| formula | symmetry | system | theory | result | measured |
|---|---|---|---|---|---|
| hexagonal Zr3TiWSi3 | P-6c2, No. 188 | - | r2SCAN meta-GGA | a 7.755 Å; c-axis length 5.283 Å | - |
| monoclinic MgZn3Se2Te2 | Cm, No. 8 | - | r2SCAN meta-GGA | a 14.07 Å; b-axis lattice constant 4.212 Å; c-axis length 7.318 Å; β angle of the conventional unit cell 99.85 degrees | - |
| tetragonal Ag4Cu | I4/m, No. 87 | - | r2SCAN meta-GGA | a 6.423 Å; c-axis length 3.925 Å; mass per unit volume 10.15 g/cm3; average nearest-neighbor distance 2.800 Å; shortest interatomic distance d_min 2.800 Å | - |
| hexagonal HfPdSi | P-62m, No. 189 | - | r2SCAN meta-GGA | a 6.588 Å; c-axis length 3.855 Å; mass per unit volume 10.76 g/cm3; average nearest-neighbor distance 2.580 Å; shortest interatomic distance d_min 2.492 Å | - |
| LaHS2 | P21/m | - | r2SCAN meta-GGA | a 5.564 Å; b-axis lattice constant 4.483 Å; c-axis length 7.567 Å | - |
| hexagonal TaNbMo4P6 | P-6m2, No. 187 | - | r2SCAN meta-GGA | a 3.260 Å; c-axis length 19.40 Å | - |
| tetragonal AgInSe2 | - | calcium substitutional on silver, site fraction 1/8 | r2SCAN meta-GGA | a 6.206 Å; c-axis length 11.98 Å; mean distance between the dopant and its 4 nearest neighbours 2.835 Å; ΔV_atom/V_atom 2.777 % | - |
| monoclinic Ga7P2As2Sb3 | Cm, No. 8 | selenium substitutional on antimony (site 1 of 3), site fraction 1/9 | r2SCAN meta-GGA | a 7.115 Å; b-axis lattice constant 4.113 Å; c-axis length 23.56 Å; mean distance between the dopant and its 4 nearest neighbours 2.568 Å; ΔV_atom/V_atom -0.343 % | - |
| orthorhombic HfPtSi | Pnma, No. 62 | - | r2SCAN meta-GGA | a 6.572 Å; b-axis lattice constant 3.881 Å; c-axis length 7.528 Å | a = 6.55, b = 3.881, c = 7.505 Å (quoted from experiment, on the paper's own axes) |
| monoclinic Ge7Si5 | Pm, No. 6 | - | r2SCAN meta-GGA | a 6.816 Å; b-axis lattice constant 3.938 Å; c-axis length 9.641 Å | - |
| tetragonal TiWRh3Co3 | P-4m2, No. 115 | - | r2SCAN meta-GGA | a 3.680 Å; c-axis length 7.476 Å | - |
| FeCoNi3 | P3m1 | Ga substituting for Ni (site 6 of 6), 16.7% Ga | DFT (PBEsol) | a 2.503 Å; c-axis length 19.90 Å; mean distance between the dopant and its 12 nearest neighbours 2.497 Å; ΔV_atom/V_atom 2.551 % | - |
| tetragonal Ba2GaBi5 | I4mm, No. 107 | tin substitutional on bismuth (12-fold site), site fraction 1/20 | DFT (PBEsol) | a 6.963 Å; c-axis length 10.66 Å; mean distance between the dopant and its 12 nearest neighbours 3.701 Å; ΔV_atom/V_atom 1.065 % | - |
| corundum-type Ti2O3 | R-3c | Al substituting for Ti, 1 in 16 | r2SCAN meta-GGA | a 5.073 Å; c-axis length 13.74 Å; mean distance between the dopant and its 6 nearest neighbours 1.939 Å; ΔV_atom/V_atom -1.036 % | - |
| SrCaLa2In4 | R-3m | Ga substituting for In (14-fold site), 1 in 16 | r2SCAN meta-GGA | a 5.573 Å; c-axis length 27.36 Å; mean distance between the dopant and its 14 nearest neighbours 3.630 Å; ΔV_atom/V_atom -0.974 % | - |
| orthorhombic Ti5Nb5Si6 | Amm2, No. 38 | - | r2SCAN meta-GGA | a 5.103 Å; b-axis lattice constant 13.19 Å; c-axis length 7.397 Å | - |